Calculated properties

According to r2SCAN, CaNp2O6 (C2/c) (remark: the magnetic order is undecided) has a net magnetic moment μ of 0.44 μB per atom. According to HSEsol, Mg2C3 (magnesium sesquicarbide) (Pnnm) has a net magnetic moment μ of 0.00 μB per atom. At the r2SCAN+rVV10 level, Ge7Te2I10 (P-3m1) shows a net magnetic moment μ of 0.00 μB per atom. According to r2SCAN+U, 12R-BaFeO3 has a net magnetic moment μ of 0.50 μB per atom. When BaFeO3 (cubic perovskite, Pm-3m) is measured, the saturation moment per atom is 0.7 μB (powder, in a saturating field, magnetisation). At the r2SCAN+rVV10 level, Rb2NaTmCl6 (Fm-3m) (remark: 4f moments left out) shows a net magnetic moment μ of 0.00 μB per atom. According to r2SCAN, MgFeAs (P-62m) has a net magnetic moment μ of 0.00 μB per atom. According to PBE, Dy2CBr2 (P-3m1) (remark: 4f moments left out) has a net magnetic moment μ of 0.00 μB per atom. According to r2SCAN+rVV10, RbGeBr3 (rubidium germanium bromide) (R3m) has a net magnetic moment μ of 0.00 μB per atom. At the r2SCAN level, Na2CdS2 (Pbcn) shows a net magnetic moment μ of 0.00 μB per atom. According to r2SCAN+U, CoFe3O6 (C2) has a net magnetic moment μ of 0.60 μB per atom. According to r2SCAN, CuFe3TiS4 (P-43m) has a net magnetic moment μ of 1.00 μB per atom. According to r2SCAN, Lu3O4Cl (Cm) has a net magnetic moment μ of 0.00 μB per atom.